DFT results

formula & space group & system & method & remark & result & observed \\
\hline
cubic CoFeMnTi & F-43m & (110) slab, 8.1 Å thin film & vdW-DF-C09 & doubtful & electronic density of states near the Fermi level (within about 0.2 eV) 0.974 states/eV per atom; spin polarisation in the vicinity of the Fermi level -22.87 %; largest on-site spin moment 3.136 μB & - \\
hexagonal MgSrZn & P-6m2 & (11-20) slab, 12.0 Å thin film & r²SCAN-L & doubtful & electronic density of states near the Fermi level (within about 0.2 eV) 0.728 states/eV per atom & - \\
triclinic HfPdS6Zr & P1 & - & r2SCAN & - & hole eff. mass (directional harmonic avg.) 1.400 m0 & - \\
monoclinic Bi3InSb2Te9 & Cm & 2D sheet, 1L nanosheet & r²SCAN+D3(BJ)+SOC & - & calculated E_gap 0.47 eV & - \\
tetragonal ClFeO3Sr2 & P4/nmm & - & r2SCAN & - & electronic density of states near the Fermi level (within about 0.4 eV) 0.109 states/eV per atom; spin polarisation in the vicinity of the Fermi level -47.75 %; largest on-site spin moment 3.982 μB & ordered moment = 3.93 μB (for Fe, at 4 K, by neutron diffraction, on a powder) \\
tetragonal Si6VW2 & I4/mmm & - & r²SCAN+rVV10 & - & electronic density of states near the Fermi level (within about 0.4 eV) 0.241 states/eV per atom & - \\
cubic HfMn4Ru4Ti4Zr3 & P-43m & - & PBEsol & - & vt (polycrystal) 3.009 km s⁻¹; θD^el 408.5 K & - \\
rhombohedral CaGaRhSr & R3m & (11-20) slab, 4.3 Å thin film & HSE06 & - & work function Φ 2.62 eV & - \\
trigonal SZn & P3m1 & I(S) (site 6 of 8), 1 of 24 replaced & SOGGA & - & calculated widest gap in the density of states around EF 1.726 eV; calculated energy gap between occupied and unoccupied states 0.000 eV & undoped SZn (β (cubic)): band gap = 3.6 eV (direct) \\
tetragonal CaFSe2Y & P4/nmm & neutral V(F), pure-element reservoirs, 30-atom supercell & r²SCAN+D3(BJ)-ATM & - & E_f 4.94 eV & - \\
BeCdO2 & I-42d & (110) surface, 8.2 Å film & HSE06 & - & calculated Eg (direct) 3.267 eV & - \\
monoclinic CuInY4 & P21/m & Sr(Y) (12-fold site), 1 of 16 replaced & HSEsol & - & electronic density of states near the Fermi level (within about 0.4 eV) 0.626 states/eV per atom & - \\